Experiment gives Pb7Bi4Se13 (C2/m) a band gap of 0.29 eV (monoclinic). When Pb7Bi4Se13 (C2/m, #12) is calculated with r²SCANh, the calculated least direct gap is 1.25 eV.

We ran vdW-DF-cx on zircon-type GdVO4 and found that its formation energy is -3.1 eV/atom.

We ran r²SCAN0 on Mn4Nb2O9 (P-3c1, #165) (remark: in its own antiferromagnetic order) and found that its net magnetic moment is 0.0 μB/atom.

Measurements on LiBH4 (Pnma) find a formation enthalpy of -44.6 kcal/mol, or -0.322 eV/atom (single crystal, 298 K). When orthorhombic LiBH4 is calculated with optB86b-vdW, the formation energy is -0.3 eV/atom.

In experiments on RbF (Fm-3m), the volume is 22.43 Å³/atom (diffraction). When rock-salt RbF (Fm-3m) is calculated with B3LYP, the volume is 24 Å³/atom.

Experimentally, Cr (Im-3m) has a volume of 11.99 Å³/atom (diffraction). When Cr (Im-3m) is calculated with SCAN, the volume is 13 Å³/atom.

When CsSbSe2 (P2_1/c, #14) is calculated with HSE06, corrected for spin-orbit coupling, the formation energy is -0.8 eV/atom.

We ran B3LYP on monazite-type LaVO4 and found that its formation energy is -3.3 eV/atom.

When defect stannite HgIn2Te4 is calculated with HSE06+D3 (remark: of the electrons alone, at long wavelengths), the refractive index is 3.08 and the birefringence is 0.0240.

Measurements on CsCdAuS2 (orthorhombic) find a band gap of 3.06 eV. We ran HSE06+D3 on CsCdAuS2 (Cmme, #67) and found that its calculated band gap is 3.0 eV.

As measured, SrSO4 (Pnma) has a = 8.371, b = 5.355, c = 6.87 Å (diffraction, on the paper's own axes). We ran B3LYP on celestine (SrSO4) (Pnma) and found that its lattice constant a is 8.427 Å, its lattice constant b is 5.490 Å and its lattice constant c is 6.961 Å.

When tetragonal BiOCl (P4/nmm, #129) is calculated with B3LYP (remark: it relaxed far from the starting structure), the highest phonon at Γ with LO-TO splitting is 537 cm⁻¹.

When Ir3Ge7-type Mo3Sb7 is calculated with rev-vdW-DF2, the spin moment of Mo is 0.00 μB.

In the lab, NdScO3 (Pnma) shows a volume of 12.91 Å³/atom (diffraction). We ran r²SCAN0 on NdScO3 (Pnma, #62) and found that its volume is 13 Å³/atom.

When Ag2MoO4 (Fd-3m) is measured, the optical gap is 3.38 eV (the highest of five samples, the lowest being 3.30 eV, at an unstated temperature, by diffuse reflectance, on a powder). We ran HSEsol on Ag2MoO4 (Fd-3m, #227) and found that its calculated band gap is 3.5 eV.

In the lab, EuF2 (Fm-3m) shows a = 5.796 Å (fluorite type). When cubic EuF2 is calculated with revPBE+D3, the lattice constant a is 5.884 Å.